HSE06@PBE run on InGaN2 in No. 156, +1% [0001] uniaxial strain finished: calculated minimum direct energy gap = 1.198 eV; vs experiment: In0.5Ga0.5N (alloy, wurtzite, P63mc): band gap 1.75 eV (film, 295 K, optical absorption)
PET-OMat-S (machine-learned potential) run on In2NS in No. 166 finished: cell volume per atom = 17 Å3/atom
DFT-PBEsol run on CuCrO2 in No. 12, lattice parameters set to PdCrO2 values finished: nearest-neighbor distance averaged over all atoms = 1.949 Å, mean distance d_avg of the 2 nearest atoms from the Cu site = 1.934 Å
DFT (r2SCAN) run on Ni3Cu3Sn2 in R-3m (remark: doubtful: it includes the strain energy of another functional's geometry) finished: formation energy = 0.0 eV/atom
DFT-PBEsol run on NiSi in Pmmn finished: unit-cell parameter a = 2.964 Å, cell parameter along the b axis = 3.263 Å, lattice parameter c = 4.677 Å, density ρ = 6.371 g/cm³, nearest-neighbor distance averaged over all atoms = 2.334 Å, minimum distance from Si to its nearest neighbors = 2.334 Å; vs experiment: a = 3.027 Å (powder XRD, on the paper's own axes); NiSi (B31 (MnP type), Pnma): density 5.86 g/cm³
DFT-PBEsol run on Zn3PSb in No. 25 finished: unit-cell parameter a = 3.951 Å, cell parameter along the b axis = 4.169 Å, lattice parameter c = 6.244 Å, density ρ = 5.633 g/cm³, nearest-neighbor distance averaged over all atoms = 2.491 Å, minimum distance from Sb to its nearest neighbors = 2.650 Å
DFT-PBE run on zinc-blende GaAs in F-43m finished: density ρ = 5.066 g/cm³, nearest-neighbor distance averaged over all atoms = 2.488 Å, unit-cell parameter a = 5.745 Å, shortest interatomic distance involving Ga = 2.488 Å; vs experiment: density 5.35 g/cm³ (cubic), a = 5.63 Å (zinc blende)
DFT-PBE run on Zn3As2 in No. 224 (remark: doubtful) finished: N(E) within ~0.2 eV of EF = 0.139 states/eV per atom
MACE-MPA-0 (machine-learned potential) run on Mg4SnO5 in R-3m finished: formation energy = -2.4 eV/atom
DFT (r2SCAN) run on YV2SbO6 in No. 146 finished: net spin moment = 0.0 Bohr magnetons per atom
DFT-PBE run on SbNbO4 in Pnna finished: G_VRH = 21.79 GPa, E_VRH = 59.34 GPa, Poisson's ratio νH in the Hill approximation = 0.362, longitudinal sound velocity vl (polycrystalline) = 4.318 km/s, isotropic aggregate VS = 2.009 km/s, θD from the mean sound velocity = 277.6 K
AM05 run on C14 Laves phase TiFe2 in No. 194, (0001) in-plane biaxial strain of -4.5%, no out-of-plane cell relaxation finished: N(E) within ~0.4 eV of EF = 1.205 states/eV per atom, degree of spin polarisation around EF = -2.31 %, largest atomic spin magnetic moment = 0.582 μ_B; vs experiment: TiFe2 (P63/mmc): ordered moment 1.4 μB (for Fe, the largest, on the 6h site, at 4 K)
MACE-MPA-0 (machine-learned potential) run on La2Mn3Ir3Ge4 in No. 10, -1.5% isotropic strain within the (001) plane finished: strain-induced change in total energy = 5.029 meV atom⁻¹, mean in-plane stress σ∥ (positive = tensile) = -3.142 GPa
GLLB-SC run on Hf2S3Se, 2D slab finished: effective mass of electrons = 0.45 m_0
HSE06@PBE run on SnPbBi4Te8, 2D slab (remark: doubtful) finished: calculated band-gap energy = 0.4 eV
DFT-PBEsol run on PtCoNi2Ge2Si2 in No. 6, -0.5% isotropic strain within the (010) plane finished: maximum distance from Ni to its first-shell neighbors = 2.806 Å, εzz (z normal to the (010) plane) = 0.740 %
PET-OMat-S (machine-learned potential) run on HfTi3C3N in No. 160 finished: formation energy = -1.1 eV/atom
MACE-MPA-0 (machine-learned potential) run on FeNiSi2 in No. 4, -1.5% isotropic strain within the (001) plane finished: cell volume per atom = 11 Å3/atom
PW91 run on NbRu2Mn in No. 225 finished: N(E) within ~0.2 eV of EF = 0.742 states/eV per atom, mean carrier speed at the Fermi energy = 3.416 10⁵ m/s, degree of spin polarisation around EF = 66.72 %, largest atomic spin magnetic moment = 3.381 μ_B
DFT-PBE run on Pt2In3Ga in No. 115, pressurized to 3 GPa finished: unit-cell parameter a = 4.445 Å, lattice parameter c = 6.329 Å, density ρ = 10.68 g/cm³, nearest-neighbor distance averaged over all atoms = 2.714 Å, minimum distance from Pt to its nearest neighbors = 2.683 Å, maximum distance from Pt to its first-shell neighbors = 2.775 Å
MACE-MPA-0 (machine-learned potential) run on Zn2GaSc3O8 in No. 166 finished: elastic stiffness constant C44 = 61.42 GPa, Poisson's ratio νH in the Hill approximation = 0.311, longitudinal sound velocity vl (polycrystalline) = 7.446 km/s, isotropic aggregate VS = 3.897 km/s, θD from the mean sound velocity = 568.1 K
hybrid DFT (HSE06) run on CdF2, 2D slab finished: E_vac − E_VBM = 10.2 eV
TPSS run on AcN in P63mc, +0.75% biaxial strain in the (0001) plane finished: cell volume per atom = 25 Å3/atom
DFT (LDA) run on W3Mo5 in Cmm2 (remark: doubtful: it includes the strain energy of another functional's geometry) finished: formation energy = 0.0 eV/atom